Calculated properties

- Ca2LaMoO5N [P21]: r2SCAN volume 13.5 Å³/atom
- Cs2ZnSnSe4 [P42/mcm]: r2SCAN+rVV10 volume 30.7 Å³/atom
- CsSbSe3 [Immm]: r2SCAN+rVV10 volume 35.0 Å³/atom
- SrIrO3 [P6322]: r2SCAN volume 14.3 Å³/atom
- NaTi3C2O2 [R-3m]: r2SCAN volume 10.3 Å³/atom
- MnO(PO4) [Pnma]: r2SCAN+U volume 11.0 Å³/atom
- Cr2NbO3 [P4/mmm]: r2SCAN volume 10.9 Å³/atom
- Li7Ag2As3 [P63/mcm]: r2SCAN+rVV10 volume 16.4 Å³/atom
- PbMgMo3O12 [P21/c]: r2SCAN volume 17.2 Å³/atom
- ThCN [C2/m]: r2SCAN volume 17.0 Å³/atom
- Ni3Co2O6 [C2/m]: r2SCAN+U volume 9.3 Å³/atom
- CdS [Cmmm]: r2SCAN volume 22.5 Å³/atom; vs measured: CdS (F-43m): volume 24.81 Å³/atom (diffraction)
- NiTeO3 [P6322]: r2SCAN+U volume 15.2 Å³/atom
- TiNi3 [P63/mmc]: r2SCAN volume 11.4 Å³/atom
- Na7Mg8Au7HfSn3Sb2O28 [P1]: r2SCAN volume 12.3 Å³/atom
- Li4Sr4Sb3As [Pm]: r2SCAN volume 26.5 Å³/atom